Calculated properties

SrLu2HfO6 in R-3
functional: HSE06+BSE
589 nm refractive index with excitonic contributions included: 2.050

MnFe4Al3 in P4/mmm
functional: hybrid DFT (HSE06)
remark: doubtful: it relaxed to a cell whose proportions differ from the given one's by over 8%
theoretical E_gap: 0.00 eV

Pd5Co2Sn in I4/mmm
functional: DFT (r2SCAN)
elastic stiffness coefficient c13: 138.7 GPa
elastic stiffness coefficient c33: 218.4 GPa
elastic stiffness coefficient c44: 66.28 GPa
maximum atom-resolved spin moment: 2.219 Bohr magnetons
Poisson's ratio (Voigt–Reuss–Hill average): 0.351
aggregate compressional wave velocity V_P: 4.719 km s⁻¹

IrPt5 in C2/m, external pressure of 8 GPa
functional: DFT-LDA
theoretical E_gap: 0.00 eV

RbY2TlSe4 in P-6m2, (11-20) in-plane biaxial strain of +2%, no out-of-plane cell relaxation
functional: r2SCANh
theoretical E_gap: 2.74 eV

SnGeO2 in Pc, +1% biaxial strain in the (010) plane
functional: r2SCAN+rVV10
longest Ge–neighbour distance in the first coordination sphere: 1.938 angstrom
perpendicular strain ε_⊥ along the (010) normal: -0.657 %

Co3In2 in P4/mmm
functional: DFT (PBEsol)
heat of formation: 0.13 eV/atom

SmScP2 in R-3m
functional: DFT (PBEsol)
D_calc: 5.154 g cm⁻³
mean nearest-neighbour (NN) spacing: 2.711 angstrom
lattice constant a: 3.890 angstrom
lattice parameter c: 18.98 angstrom
⟨d⟩ from the Sm site to its 6 NNs: 2.824 angstrom

WRe3P6Sb2 in Cm
functional: DFT (r2SCAN)
theoretical E_gap: 0.00 eV

Rb2Al2PbSn in P4mm
functional: DFT (r2SCAN)
theoretical E_gap: 0.00 eV

Sr2CaCl6 in C2/m
functional: DFT (PBEsol)
theoretical direct gap E_g,dir: 4.548 eV

Sc3FeIn in Pm-3m, in the unit cell of La3FeIn
functional: r2SCAN-L
D(E) averaged from about 0.2 eV below to about 0.2 eV above E_F: 0.953 states/eV per atom
near-E_F spin polarization: 7.22 %
maximum atom-resolved spin moment: 1.260 Bohr magnetons

Al3B5P5As3 in P3m1
functional: mBEEF
theoretical E_gap: 0.17 eV

MnCo2 in Fd-3m, in the unit cell of TiCo2
functional: DFT (PBEsol)
theoretical E_gap: 0.00 eV

C9H6AuClN3PS3 in P-1, external pressure of 2 GPa
functional: r2SCAN+D3(BJ)
remark: doubtful: two programs disagree under rVV10
CBM effective mass: 4.19 m0

GeFBr in P21/m, in the unit cell of SnFBr
functional: DFT-LDA
directionally averaged hole effective mass (harmonic mean): 0.892 m0

Cd3ZnTe2Se2 in Pm, P1 atomic arrangement with 58% mixed pairs
functional: DFT (PBEsol)
CBM effective mass: 0.05 m0

W5P4 in I4/m
functional: DFT (PBEsol)
V/N: 15.5 Å³ per atom

Nb3Ru5Co4 in Pmmm
functional: DFT (r2SCAN)
lattice constant a: 3.757 angstrom
unit-cell edge length b: 3.778 angstrom
lattice parameter c: 11.25 angstrom
D_calc: 10.60 g cm⁻³
mean nearest-neighbour (NN) spacing: 2.636 angstrom

MgSn2Sb2 in R-3m, in the unit cell of MgSn2As2
functional: PET-MAD-S 1.6 (machine-learned potential)
B_0: 90 GPa

HfTiV2N4 in Pmm2, [001] axis strained uniaxially by -0.8%
functional: GFN1-xTB (tight binding)
E_strain: 0.139 meV/atom
uniaxial stress (+ tensile, − compressive): -1.938 GPa

CoPd4Ni2Cu in P4mm, +2% biaxial strain in the (001) plane, other dimensions held
functional: DFT (r2SCAN)
D(E) averaged from about 0.2 eV below to about 0.2 eV above E_F: 1.000 states/eV per atom
near-E_F spin polarization: -69.11 %
maximum atom-resolved spin moment: 2.249 Bohr magnetons
E_strain: 12.00 meV/atom
mean in-plane stress σ_∥ (positive = tensile): 6.835 GPa

Mn3Sn2 in Pnma
functional: DFT (r2SCAN)
D(E) averaged from about 0.4 eV below to about 0.4 eV above E_F: 0.595 states/eV per atom
near-E_F spin polarization: -44.47 %
maximum atom-resolved spin moment: 3.809 Bohr magnetons
expt.: ordered moment 3 μB (powder, for Mn, neutron diffraction at low temperature)

PbNbF6 in Fm-3m
functional: MS1
remark: doubtful: the average over energy may be far from the value at the Fermi level itself, and can even change the other way
D(E) averaged from about 0.2 eV below to about 0.2 eV above E_F: 1.887 states/eV per atom

TiNbRu2Co2 in Imm2, biaxial ε_∥ = +1.5%, (010) plane
functional: DFT (PBEsol)
V/N: 13.7 Å³ per atom

Pt3CuZn4 in Cmcm
functional: DFT (r2SCAN)
remark: doubtful
D_calc: 13.60 g cm⁻³

K2VCl3F in Immm, spins alternating (001) planes
functional: hybrid DFT (HSE06)
maximum atom-resolved spin moment: 2.673 Bohr magnetons

CeLi2In in P4/mmm
functional: PET-OMat-S (machine-learned potential)
remark: doubtful: it relaxed to a cell whose proportions differ from the given one's by over 8%
VRH shear modulus G: 23.13 GPa
Young's modulus (Voigt–Reuss–Hill average): 52.47 GPa
elastic stiffness coefficient c11: 54.46 GPa
elastic stiffness coefficient c12: 7.15 GPa
elastic stiffness coefficient c13: 14.47 GPa
elastic stiffness coefficient c33: 35.80 GPa

SrTiO3 in R-3c
functional: hybrid DFT (HSE06)
lattice constant a: 5.508 angstrom
lattice parameter c: 13.48 angstrom
D_calc: 5.160 g cm⁻³
mean nearest-neighbour (NN) spacing: 2.094 angstrom
expt.: SrTiO3 (Pm-3m): density 5.13 g/cm³ (synthetic)

Mn2Co3Ge in P-3m1, external pressure of 6 GPa
functional: hybrid DFT (HSE06)
remark: doubtful: the cell isn't fully relaxed
total magnetic moment per atom: 1.89 μB per atom

SrLi4Ge3 in P4/mmm
functional: MACE-MPA-0 (machine-learned potential)
V/N: 21.3 Å³ per atom

ZrCuAl in Imma, [010] axis strained by +3%, remaining dimensions unchanged
functional: DFT (r2SCAN)
mean nearest-neighbour (NN) spacing: 2.717 angstrom
minimum first-shell distance around Cu: 2.557 angstrom
longest Cu–neighbour distance in the first coordination sphere: 2.595 angstrom